First-principles data

Q: What does PBEsol+D3(BJ) give for NaLaS$_2$ (sodium lanthanum disulfide) (space group R$\bar{3}$m, rhombohedral)?
A: The cell volume per atom is 24 Å³/atom.

Task: estimate the GGA-PBEsol result for ordered In$_{0.5}$Al$_{0.5}$S (space group I4/mcm, tetragonal).
Answer: cell volume per atom 22 Å³/atom

Q: What does MACE-MPA-0 (machine-learned potential) give for Ti$_2$PdAg (space group Fm$\bar{3}$m, cubic)?
A: The cell volume per atom is 17 Å³/atom.

Q: What does HSE give for MgCeSn (space group I4/mmm, tetragonal) (+2% isotropic strain within the (100) plane)?
A: The cell volume per atom is 29 Å³/atom.

Q: What does r²SCAN give for ordered Sc$_{0.5}$Al$_{0.5}$N (space group R$\bar{3}$m, rhombohedral)?
A: The cell volume per atom is 10 Å³/atom.

Q: What does GFN1-xTB (tight binding) give for GeSi$_2$ (space group I4$_1$/amd, tetragonal) (under uniaxial strain of +1% in the [100] direction)?
A: The cell volume per atom is 23 Å³/atom.

Q: What does PET-OMat-S (machine-learned potential) give for Ca$_2$SnBi (space group P4/mmm, tetragonal)?
A: The cell volume per atom is 30 Å³/atom.

Task: estimate the GGA-PBEsol result for B33 NiTi (space group Cmcm) (-0.5% biaxial strain in the (001) plane).
Answer: cell volume per atom 13 Å³/atom
Experimentally, unstrained NiTi (P21/m) has a volume of 13.64 Å³/atom (diffraction).

Task: estimate the GGA-PBEsol result for InAlPBi (space group P$\bar{4}$m2, tetragonal).
Answer: cell volume per atom 28 Å³/atom

Task: estimate the r²SCAN result for Ti$_4$InGeN$_2$ (space group P$\bar{6}$m2, hexagonal).
Answer: cell volume per atom 14 Å³/atom

Q: What does HSE06+D3(BJ) give for SnS2 (space group R-3m) (+4.5% uniaxial strain along [1-100])?
A: The cell volume per atom is 22 Å³/atom.

Task: estimate the r²SCAN result for SiN3Cl (space group P21/m).
Answer: cell volume per atom 19 Å³/atom

Task: estimate the r2SCAN+D3(BJ) result for ordered Mg$_{0.5}$Hg$_{0.25}$Zn$_{0.25}$S (space group R3m, rhombohedral).
Answer: cell volume per atom 22 Å³/atom

Q: What does GGA-PBEsol give for RbGaGeBr6 (space group P312)?
A: The cell volume per atom is 35 Å³/atom.

Task: estimate the r2SCAN+D3(BJ)-ATM result for Sr$_2$BiI (space group R$\bar{3}$m, rhombohedral).
Answer: cell volume per atom 40 Å³/atom

Task: estimate the r²SCAN result for CuAsS (space group P-3m1).
Answer: cell volume per atom 19 Å³/atom
Experiment gives CuAsS (Pnma) a volume of 19.35 Å³/atom (298 K, diffraction).

Q: What does LDA give for ordered Mg$_{0.25}$Cd$_{0.25}$Zn$_{0.5}$ (space group I$\bar{4}$m2, tetragonal)?
A: The cell volume per atom is 17 Å³/atom.

Task: estimate the rVV10 result for ZrSe$_2$ (zirconium(IV) selenide) (space group R$\bar{3}$m, rhombohedral).
Answer: cell volume per atom 27 Å³/atom

Task: estimate the rVV10 result for ordered AlSI$_{0.5}$Br$_{0.5}$ (space group Cm, monoclinic).
Answer: cell volume per atom 28 Å³/atom

Task: estimate the GFN1-xTB (tight binding) result for TiMoS4 (space group R3m) (-1.6% uniaxial strain along [1-100]) (remark: doubtful: it relaxed to a cell whose proportions differ from the given one's by over 8%).
Answer: cell volume per atom 17 Å³/atom

Q: What does GGA-PBEsol give for Al$_7$P$_3$As$_4$ (space group R3m, rhombohedral)?
A: The cell volume per atom is 22 Å³/atom.

Task: estimate the r²SCAN result for RbScGeCl6 (space group P312) (-1.5% biaxial strain in the (10-10) plane).
Answer: cell volume per atom 31 Å³/atom

Task: estimate the PET-OMat-S (machine-learned potential) result for CuAgZnSiSe$_4$ (space group I$\bar{4}$, tetragonal).
Answer: cell volume per atom 23 Å³/atom

Task: estimate the HSE result for CoIr$_3$Sb$_4$Te$_4$ (space group R3, rhombohedral).
Answer: cell volume per atom 21 Å³/atom